Computed values

With r²SCAN, we obtain for HfTiRuPtSb₂ (Cc) (+1.6% uniaxial strain along [010]) (remark: doubtful) a static k value of 25.3.

With MS-B86bl, we obtain for Pb₂Si₃C₃ (Pm) a cell volume per atom of 16.4 A^3/atom.

With revTPSS, we obtain for scheelite-type CaMoO4 (I41/a) a calculated band gap Eg of 3.53 eV. When CaMoO4 (I41/a) is measured, the band gap is 3.79 eV (tetragonal scheelite, powder, UV-vis diffuse reflectance).

With HSE, we obtain for ZrRhPdPt (Pmmm) a bulk elastic modulus of 221 GPa.

Calculations on Au2AgAl (R-3m) with DFT-LDA yield a cell volume per atom of 16.2 A^3/atom.

Calculations on VPt2Ni2 (C2/m) with r²SCAN yield an average V-site bond length (12 nearest neighbors) of 2.623 Å.

Calculations on Sr3SnSe4 (Cmmm) with GGA-PBEsol (remark: doubtful) yield a conduction-band effective mass of 0.28 m_e.

Calculations on barium orthovanadate (R3̄m) (+0.75% uniaxial strain along [1-100]) with GGA-PBEsol (remark: without LO-TO splitting) yield a top zone-centre optical mode of 861 cm-1.

Calculations on Hf₂BiN (P6₃/mmc) with optB88-vdW yield a lowest ω_opt(Γ) (< 0 if imaginary) of 41.46 cm-1.

With MACE-MPA-0 (machine-learned potential), we obtain for PtFe₂Ni (R3̄m) a ΔEf of -0.01 eV atom⁻¹.

With PBE0, we obtain for Mg₂ZnCdSn₂O₈ (Imm2) a bulk elastic modulus of 147 GPa.

With HSE, we obtain for rock-salt indium monophosphide (Fm3̄m) (-1.5% uniaxial strain along [111]) a calculated band gap Eg of 0.00 eV. In experiments on InP (phase not stated), the band gap is 1.35 eV (direct, unstrained).